- tetragonal Ag₂HgGeS₄ (I4̄2m): HSE06 formation energy -0.31 eV per atom
- tetragonal AuAlSe₂ (P4₂/m): LDA (remark: without LO-TO splitting) highest zone-center phonon 424 cm⁻¹
- trigonal Ta₂ZrSi₂C₅ (P3m1): PET-MAD-S 1.6 (machine-learned potential) volume 13.0 Å³ per atom
- rhombohedral BaBiO3 (R-3), +1.5% biaxial strain in the (11-20) plane: PET-MAD-S 1.6 (machine-learned potential) (remark: doubtful: the cells may differ in a second way, such as a distortion that only some of them made, so their differences needn't come from the stated change) energy relative to the unstrained cell 2.167 meV/atom
- cubic SrCaAgSb (F4̄3m): PET-OMAD-S (machine-learned potential) volume 27.7 Å³ per atom
- BiO2 (C2/c), -2.4% uniaxial strain along [100]: PBEsol lowest optical phonon at the zone centre (negative if imaginary) 54.85 cm⁻¹
- hexagonal TiNi₂Si (P6₃/mmc), constrained to the ScNi₂Si lattice: AM05 density of states within about 0.2 eV of the Fermi level 0.843 states/eV per atom
- rhombohedral ordered Sc₀.₂In₀.₄Ga₀.₄N (R3m): PBEsol volume 13.6 Å³ per atom
- tetragonal Fe₂NiRu₅ (I4/mmm): PBEsol (remark: without LO-TO splitting) highest zone-center phonon 253 cm⁻¹
- orthorhombic CaMgAg₂Zn (F222): r2SCAN (remark: doubtful: two programs disagree under PBEsol) lattice constant c 12.47 Å
- tetragonal Ru₂GeAl (P4/mmm): HSE06 lowest optical phonon at the zone centre (negative if imaginary) 89.96 cm⁻¹
- YBiOS2 (Ima2): PBEsol calculated smallest direct gap 1.702 eV
- rhombohedral K₂RbBiF₆ (R3), +3% (112̄0) biaxial strain: LDA volume 19.8 Å³ per atom
- rhombohedral La2MnNiO6 (R-3): WC largest spin moment on one atom 2.688 μB; vs lab value: La2MnNiO6 (double perovskite): ordered moment 3 μB (ceramic, for Mn, neutron diffraction)
- cubic RuCo₂Ga (Fm3̄m), constrained to the FeCo₂Ga lattice: r2SCAN (remark: without LO-TO splitting) highest zone-center phonon 285 cm⁻¹
- tetragonal Y₄FeRuNi₂ (I4/mmm), under biaxial strain of -2.25% in the (110) plane, other dimensions fixed: PBEsol (remark: without LO-TO splitting) highest zone-center phonon 232 cm⁻¹
- rhombohedral Ga₄BAs₅ (R3m), -0.5% uniaxial strain parallel to [112̄0]: PBE0 calculated smallest direct gap 1.292 eV, energy relative to the unstrained cell 0.221 meV/atom, uniaxial stress, positive in tension -0.677 GPa
- cotunnite-type MgH₂: HSE06 calculated band gap 2.79 eV
- cubic TiAu₃ (Pm3̄m): PBEsol lowest optical phonon at the zone centre (negative if imaginary) 59.07 cm⁻¹
- monoclinic Li₄AgAu₃Se₄ (C2/m): WC (remark: doubtful: it includes the strain energy of another functional's geometry) formation energy -0.59 eV per atom
- TaMo2N3 (R32): PBEsol phonon-limited resistivity at 300 K 24.8 μΩ cm
- Sc3Ir2Ag (Cmmm): r2SCAN+rVV10 formation energy -0.84 eV per atom
- orthorhombic GeHfO₄ (Cmmm): SevenNet-0 (machine-learned potential) volume 11.2 Å³ per atom; vs lab value: GeHfO4 (I41/a): volume 10.34 Å³/atom (diffraction)
- CsNaI2 (P4/nmm): PBEsol (remark: without LO-TO splitting) highest zone-center phonon 184 cm⁻¹
- monoclinic MgWS₄ (P2/c), -4.5% (100) biaxial strain: r2SCAN (remark: without LO-TO splitting) highest zone-center phonon 465 cm⁻¹
- rhombohedral CsIF₆ (R3̄m): HSE06 calculated band gap 5.33 eV
- rhombohedral GeSi₈C (R3m): r2SCAN volume 18.4 Å³ per atom
- orthorhombic PtGe₂ (Pnnm), -1% (001) biaxial strain: r2SCAN calculated band gap 0.00 eV; vs lab value: unstrained PtGe2 (Pnnm): band gap 0 eV (metallic, no gap)
- trigonal ordered AgGa₀.₅In₀.₅O₂ (P3̄m1): TASK (remark: doubtful) hole mass (harmonic mean over directions) 1.246 m_e
- tetragonal ordered Ga₀.₂Al₀.₈P (I4̄), +0.8% (001) biaxial strain: r2SCAN strain normal to the (001) plane -0.768 %
- tetragonal Ti₂Rh (I4/mmm), -1% (100) biaxial strain: PBEsol lowest optical phonon at the zone centre (negative if imaginary) 180.6 cm⁻¹
- orthorhombic ordered Ba₀.₅Ca₀.₅Cu₂Si₂N (Cmmm): HSE06 bulk modulus 98 GPa